Calculated properties

We ran HSE06 hybrid DFT on Sr₃Er₂O₆ [#167] (remark: 4f levels left out) and found that its calculated least direct gap is 5.19 eV.
When Li₂MnF₄ [#65] is calculated with r2SCAN meta-GGA, the volume is 11 Å³ per atom.
When Ba₂Mn₃FeAs₄ [#51] is calculated with r2SCAN meta-GGA, the density is 5.77 g/cm³, the energy above competing phases is 30 meV/atom and the cohesive energy is 3.87 eV/atom.
We ran HSE06 hybrid DFT on Ba2Be2HfO6 [R-3m] and found that its calculated band gap is 6.3 eV.
We ran r2SCAN+rVV10 on LuWN₃ [#26] and found that its volume is 12 Å³ per atom.
We ran r2SCAN meta-GGA on Gd₄Pd₉Sn₃ [#221] (remark: the magnetic order is undecided) and found that its largest atomic moment is 7.05 μB, its magnetisation is 0.55 T and its size of the spin polarisation at Fermi level is 1 %.
We ran r2SCAN+rVV10 on K₂IrCl₆ [#225] and found that its largest atomic moment is 0.52 μB, its magnetisation is 0.05 T and its lead of parallel spins over the best other order is 23 meV per magnetic atom. Experimentally, it has an ordered moment of 0.8 μB (for Ir).
When Cs₂ZnSiO₄ [#8] is calculated with HSE06 hybrid DFT, the calculated band gap is 5.7 eV.